Simulation summary

LDA predicts that the (11-20) surface of Ga2AlAs2Sb in P3m1 (4.1 Å film) has a valence band maximum below the vacuum level of 5.44 eV.
SevenNet-0 (machine-learned potential) predicts that Si₃GeSn₂ in P3m1, trigonal (remark: without LO-TO splitting) has a highest phonon wavenumber at q = 0 (without LO–TO splitting) of 399 cm⁻¹.
PBE predicts that Zn₃SeTe₂ in F222, orthorhombic (remark: doubtful) has a mean clamped-ion dielectric constant of 8.732 and a polarization-averaged long-wavelength refractive index of 2.955.
PBE predicts that the (100) surface of Co2HfSi2 in I4/mmm (5.5 Å film) has a workfunction of 4.59 eV.
r2SCAN gives the (110) surface of Li in Im-3m (12.1 Å film) a workfunction of 3.22 eV. In experiments on Li (Im-3m), the work function is 2.9 eV.
RPBE gives a two-dimensional crystal of HfSTe (remark: doubtful) a valence band maximum below the vacuum level of 4.77 eV.
PBEsol gives a neutral Ba vacancy in tetragonal BaTiO3 in P4mm (30-atom cell) a calculated largest gap near EF of 2.021 eV and a calculated HOMO-LUMO energy gap ΔEHL of 0.000 eV. Experiment gives undoped BaTiO3 (tetragonal, P4mm) a band gap of 3.2 eV.
LDA gives a (1 1 1) slab of L12 NiFe₃ (8.0 Å thick) (remark: doubtful: it includes the strain energy of another functional's geometry) a surface energy per unit area of 3.01 J m-2.
HSE06@PBE predicts that a (101̄0) slab of aluminium nitride (10.8 Å thick) has a valence band maximum below the vacuum level of 6.54 eV. In the lab, AlN (P63mc) shows an ionisation energy of 9.5 eV (air-exposed epitaxial film, unchanged after sputter and anneal, synchrotron ARUPS).
SCAN predicts that a (112̄0) slab of Cs₆O₂ICl in P6̄m2, hexagonal (12.2 Å thick) has an electron affinity (EA) of 0.71 eV.
SevenNet-0 (machine-learned potential) predicts that RuPt3Ni2 in C2/m has a heat of formation of 0.01 eV per atom.
vdW-DF-C09 gives a (0 1 0) slab of TiZr₂HfN₂ in Amm2, orthorhombic (3.8 Å thick) (remark: doubtful: it includes the strain energy of another functional's geometry) a surface energy per unit area of 2.69 J m-2.
PW91 predicts that a (0 0 1) slab of C49 titanium disilicide in Cmcm, orthorhombic (3.5 Å thick) (remark: doubtful: it includes the strain energy of another functional's geometry) has a surface energy per unit area of 1.63 J m-2.
PBE0@PBE gives a sheet of Bi4S3Se3 in C2/m (2 layers) a calculated band gap of 1.60 eV.
HSE06@PBE gives a (0 1 0) slab of orthorhombic barium dichloride in Pnma, orthorhombic (9.4 Å thick) a calculated band gap of 6.26 eV.
PBEsol gives a (1 0 0) slab of GaIn₂As₃ in Imm2, orthorhombic (8.4 Å thick) a valence band maximum below the vacuum level of 4.93 eV.
PBEsol predicts that TiHfPbSrO₆ in I4̄, tetragonal (remark: doubtful: the cell and its end members may not have kept one structure) has an excess enthalpy over a mechanical mixture of I4/m Sr₂HfTiO₆ and I4/m Pb₂HfTiO₆ of -0.797 meV atom⁻¹.
PBEsol predicts that a (112̄0) slab of CaBaF₄ in R3̄m, rhombohedral (8.3 Å thick) has an electron affinity (EA) of 0.83 eV.
PBEsol predicts that the point defect S_{N} (site 1 of 2) in beta-trisilicon tetranitride (1 out of 16) has a lattice parameter along the a axis of 7.744 angstrom, a lattice constant c of 2.958 angstrom, a mean distance between the dopant and its 3 nearest neighbours of 2.142 angstrom and a lattice volume change on a per-atom basis of 4.747 %.
PBEsol gives Ag substituting for Hg in Hg2ZnTe3 in C2 (1 in 8) an energy of substitution of 0.43 eV.
PBEsol predicts that a (101̄0) slab of titanium(IV) carbide in P6₃/mmc, hexagonal (6.2 Å thick) has a workfunction of 3.74 eV. In the lab, TiC (Fm-3m) shows a work function of 3.35 eV (thermionic emission).
LDA predicts that S substituting for O in Sr2MgReO6 in Fm-3m (1 in 24) has an electronic density of states near the Fermi level (within about 0.4 eV) of 0.365 states/eV per atom, a total spin magnetic moment of the cell of 0.008 μB and a largest local magnetic moment (spin contribution) of 0.003 μB.
r2SCAN predicts that cubic RbCdF3 in Pm-3m has a lattice parameter along the a axis of 4.428 angstrom. As measured, it has a = 4.398 Å (cubic perovskite, x-ray diffraction).
HSE06@PBE gives a (0 0 1) slab of molybdomenite (lead(II) selenite) (19.2 Å thick) a calculated band gap of 4.18 eV. Measurements on bulk PbSeO3 (P21/m) find a band gap of 3.17 eV.
MACE-MPA-0 (machine-learned potential) predicts that the (11-20) surface of Bh CoPt in P-6m2 (5.4 Å film) has a surface energy per unit area of 1.98 J m-2.
HSE06 predicts that a sheet of BN has a valence band maximum below the vacuum level of 6.54 eV.
PBE+D3(BJ) gives the point defect V_{S}⁰ (next to 3 Ta) in TaFeS₄ in P6̄m2, hexagonal (24-atom supercell, referenced to the pure elements) an E_f of 3.19 eV.
PBE predicts that a (0 0 1) slab of ZnMg₂O₃ in Immm, orthorhombic (18.2 Å thick) has a calculated band gap of 1.49 eV.
HSE06@PBE gives a sheet of ZrSn2S6 in C2/m (2 layers) a calculated band gap of 1.81 eV.
HSEsol gives a (0 1 0) slab of HfAgRbTe₃ in P2₁/m, monoclinic (8.3 Å thick) a valence band maximum below the vacuum level of 5.16 eV.
PBE predicts that a (110) thin film of Ga₂RuLi (thickness ≈ 11 Å, Ge substituted for the outermost Ga) has an electronic density of states near the Fermi level (within about 0.2 eV) of 0.549 states/eV per atom.
WC gives a (112̄0) slab of lutetium(III) fluoride in P3̄m1, trigonal (3.9 Å thick) a valence band maximum below the vacuum level of 9.03 eV.